Computed values

SC16 gallium(III) arsenide / DFT-PBEsol / average volume per atom 20.8 A^3/atom; vs lab value: GaAs (F-43m): volume = 22.59 Å³/atom (diffraction)
DyMn6Sn6 in P6/mmm / DFT-PBE / average volume per atom 17.8 A^3/atom
Sr$_{2}$HfZrO$_{6}$ in P4/mbm / DFT-PBEsol (remark: doubtful: it includes the strain energy of another functional's geometry) / enthalpy of formation -3.45 eV per atom
wurtzite aluminum antimonide in P6$_{3}$mc, biaxial ε$_{∥}$ = -1.5%, (10$\bar{1}$0) plane / PET-MAD-S 1.6+D3(BJ) (machine-learned potential) (remark: without LO-TO splitting) / highest optical phonon frequency at Γ 338 cm-1; vs lab value: unstrained AlSb (F-43m): highest zone-centre phonon = 319 cm⁻¹ (infrared reststrahlen reflectivity)
WMo2 in P-3m1, +1% biaxial strain in the (0001) plane / DFT-r2SCAN / density of electronic states g(E) within roughly 0.2 eV on either side of the Fermi level 0.509 states/eV per atom / average band velocity magnitude at E$_{F}$ 7.822 10⁵ m/s / strain energy E$_{s}$ 4.497 meV atom⁻¹ / average in-plane normal stress (+ tensile, − compressive) 4.793 GPa
cubic perovskite potassium manganese trifluoride / PBE+U / net magnetization 0.00 μB/atom
SrMgOsO$_{4}$ in I4mm / DFT-r2SCAN / average volume per atom 12.7 A^3/atom
beta-quartz silicon dioxide / PET-MAD-S 1.6 (machine-learned potential) / average volume per atom 13.7 A^3/atom; vs lab value: volume = 13.23 Å³/atom (diffraction)
FeCu$_{3}$ in P4/mmm / DFT-PBEsol / density of electronic states g(E) within roughly 0.4 eV on either side of the Fermi level 1.023 states/eV per atom / max. atomic spin moment m$_{s}$ 2.676 μB
CCoTS in Fmm2 / DFT-r2SCAN / average volume per atom 19.3 A^3/atom; vs lab value: Cu2CoSnS4 (I-42m): volume = 19.63 Å³/atom (diffraction)
GaSBr, atomically thin sheet, biaxial strain ε$_{∥}$ = +1% / DFT-r2SCAN (remark: without LO-TO splitting) / highest optical phonon frequency at Γ 344 cm-1
Pb3Zr2TiO9 in Pm / DFT-PBEsol / unit cell dimension a 4.217 Å / b 4.051 Å / c 12.16 Å / density 7.958 g/cm3 / ⟨d$_{NN}$⟩ 2.046 Å / β (conventional cell) 91.13 °
ordered Na$_{0.5}$Li$_{0.5}$Pd$_{3}$ in C2/m, biaxial ε$_{∥}$ = +2%, (001) plane / DFT (LDA) / density of electronic states g(E) within roughly 0.2 eV on either side of the Fermi level 1.123 states/eV per atom
sodium hydroxide in Pbcm / DFT-PBEsol / density 2.305 g/cm3 / ⟨d$_{NN}$⟩ 1.443 Å / unit cell dimension a 3.092 Å / b 6.001 Å / c 6.211 Å / d$_{min}$(Na–any atom) 2.351 Å; vs lab value: NaOH (Cmcm): density = 2.03 g/cm³
Rb$_{4}$Mn$_{3}$CuF$_{12}$ in Amm2 / PBE+U / net magnetization 0.20 μB/atom
ZrTa4C5 in R-3m / DFT-r2SCAN / density of electronic states g(E) within roughly 0.2 eV on either side of the Fermi level 0.269 states/eV per atom
Na6CSe in R-3m / AM05 / average volume per atom 26.9 A^3/atom
niobium oxide phosphate in P4/nmm, P4/n before relaxation / DFT-PBEsol / density 3.998 g/cm3 / ⟨d$_{NN}$⟩ 1.604 Å / unit cell dimension a 6.451 Å / c 4.069 Å / d$_{min}$(Nb–any atom) 1.772 Å
HFeSe$_{2}$ in P$\bar{1}$, 6 GPa / DFT-PBEsol / average volume per atom 13.9 A^3/atom
BiScSe2Te in R3m / DFT (LDA) / enthalpy of formation -0.87 eV per atom
HfSSe in P$\bar{3}$m1 / PBE+D3(BJ) (remark: doubtful) / average volume per atom 22.9 A^3/atom
VNbCN in P3m1, biaxial ε$_{∥}$ = +3%, (11$\bar{2}$0) plane / r2SCAN+rVV10 / density of electronic states g(E) within roughly 0.2 eV on either side of the Fermi level 0.519 states/eV per atom / average band velocity magnitude at E$_{F}$ 3.309 10⁵ m/s
ordered In$_{0.5}$Al$_{0.5}$N in P3m1, biaxial ε$_{∥}$ = +2%, (10$\bar{1}$0) plane / PET-MAD-S 1.6 (machine-learned potential) / strain energy E$_{s}$ 10.68 meV atom⁻¹ / average in-plane normal stress (+ tensile, − compressive) 6.470 GPa
LaYCr$_{2}$O$_{6}$ in R3, 7.5 GPa / DFT-PBEsol / net magnetization 0.00 μB/atom